ZrTiO4 [P21212], (010) surface, 12.8 Å film
functional: optB88-vdW
ionisation energy: 6.9 eV

ordered PtSi0.75Ge0.25 [Pm]
functional: r2SCAN+SOC
computed E_gap: 0.0 eV

IrCuAl4 [I422]
functional: GGA-PBEsol
volume per atom: 15 Å3/atom

V2CO2 [I-4m2], sheet, 1-layer
functional: PBE+D3(BJ)
energy of cleavage: 0.5 J m-2

wurtzite gallium arsenide
functional: r²SCAN
volume per atom: 23 Å3/atom
experiment: GaAs (F-43m): volume 22.59 Å³/atom (diffraction)

α-germanium, (001)-oriented surface, d_slab = 5.7 Å, hydrogen termination
functional: PBE0@PBE
electron affinity χ: 2.4 eV

ordered Ga0.4Al0.6P0.8As0.2 [Cm], neutral arsenic on the aluminum site (site 3 of 3), supercell size: 30 atoms
functional: GGA-PBEsol
remark: doubtful
computed largest E_g near the Fermi energy: 0.203 eV

Nb2W2Al11Zn [Cm], closely spaced dopants
functional: r²SCAN
D(E) averaged from about 0.4 eV below to about 0.4 eV above E_F: 0.227 states/eV per atom
binding energy E_b of the defect pair (negative for attraction): 0.184 eV

WGeSi [Cmmm], (100)-oriented surface, 7.0-Å-thick slab
functional: r²SCAN
D(E) averaged from about 0.2 eV below to about 0.2 eV above E_F: 0.580 states/eV per atom

ytterbium telluride, (001) film, ca. 12 Å thick
functional: HSEsol
ionisation energy: 4.3 eV

In [P63/mmc], (10-10) surface, 11.4 Å film
functional: GGA-PBEsol
electron work function: 4.0 eV
experiment: In (I4/mmm): work function 4.09 eV (polycrystal, photoelectric effect)

TaWMo [I4mm], niobium replacing tantalum, site fraction 1/9
functional: r2SCAN+SOC
D(E) averaged from about 0.4 eV below to about 0.4 eV above E_F: 0.414 states/eV per atom

AgIn [P-6m2], (11-20)-oriented surface, 9.5-Å-thick slab
functional: PET-MAD-S 1.6 (machine-learned potential)
surface formation energy: 0.5 J m-2

Mo2S2SeTe [P3m1], Bi substituting for S (site 2 of 2), 1 in 8
functional: LAK
remark: doubtful: it includes the strain energy of another functional's geometry
substitution energy: 2.4 eV

SrCa2Hg3 [P-3m1]
functional: GGA-PBEsol
volume per atom: 27 Å3/atom

rocksalt indium nitride, neutral missing indium atom, In-rich case, periodic cell with 32 atoms
functional: PBE+D3(BJ)
remark: doubtful: it includes the strain energy of another functional's geometry
defect formation energy: 4.0 eV

TaHfCo3Ga [P-6m2]
functional: MACE-MPA-0 (machine-learned potential)
isotropic shear modulus μ (Hill approximation): 55.42 GPa
E_VRH: 151.0 GPa
stiffness matrix element C11: 298.0 GPa
stiffness matrix element C12: 121.8 GPa
stiffness matrix element C13: 139.8 GPa
stiffness matrix element C33: 249.8 GPa

lanthanum niobate [I41/a], (001)-oriented surface, 8.8-Å-thick slab
functional: GGA-PBEsol
surface formation energy: 0.8 J m-2

AgCuAl2 [Cm], (010)-oriented surface, 8.9-Å-thick slab
functional: GGA-PBE
average nearest-neighbor distance: 2.593 Å
extent of the slab's atomic coordinates along the surface normal: 7.589 Å
shortest interatomic distance: 2.485 Å

2H-germanium carbide, neutral missing carbon atom, supercell size: 48 atoms
functional: r2SCAN+D3(BJ)-ATM
computed largest E_g near the Fermi energy: 0.888 eV
computed energy of the lowest unoccupied state relative to the highest occupied state: 0.000 eV

PtCu2 [P-3m1], (11-20) surface, 4.0 Å film
functional: EAM (force field)
surface formation energy: 2.4 J m-2

CoNiB [Ima2], (010)-oriented surface, 7.4-Å-thick slab
functional: GGA-PBEsol
surface formation energy: 3.2 J m-2

C15 Laves phase BaPd2 [Fd-3m], Cu substituting for Pd, 1 in 16
functional: PET-MAD-S 1.6 (machine-learned potential)
substitution energy: 0.8 eV

Ga3AsP2 [Cmc21]
functional: PBE+D3
remark: doubtful: it includes the strain energy of another functional's geometry
formation energy from the elements: -0.4 eV per atom

Li4BaN2 [I41/amd]
functional: GGA-PBE
volume per atom: 15 Å3/atom

BaGe3 [P63/mmc], (10-11) surface, 7.7 Å film
functional: SevenNet-l3i5 (machine-learned potential)
surface formation energy: 0.1 J m-2

2H-WSSe [P63mc], sheet, 1-layer
functional: r2SCAN+rVV10
energy of cleavage: 0.4 J m-2

nickel orthosilicate [Fd-3m], gallium replacing silicon, 25% Ga doping
functional: HSE
computed largest E_g near the Fermi energy: 3.375 eV
computed energy of the lowest unoccupied state relative to the highest occupied state: 0.000 eV
total magnetization of the cell: 15 μ_B
largest on-site spin moment: 1.698 μ_B

Pb3Se2Te [Immm]
functional: DFT-LDA
volume per atom: 29 Å3/atom

Ti3W3C5 [Cm], neutral C vacancy (site 2 of 3), 33-atom cell, from the pure elements
functional: DFT-LDA
remark: doubtful: it includes the strain energy of another functional's geometry
defect formation energy: 1.3 eV

BeTiB [P-6m2], (11-20) surface, 4.9 Å film
functional: PET-OMAD-S (machine-learned potential)
surface formation energy: 3.5 J m-2

NbMoSe4 [Pmma], sheet, 2-layer stack
functional: r2SCAN+D3(BJ)-ATM
electron work function: 5.7 eV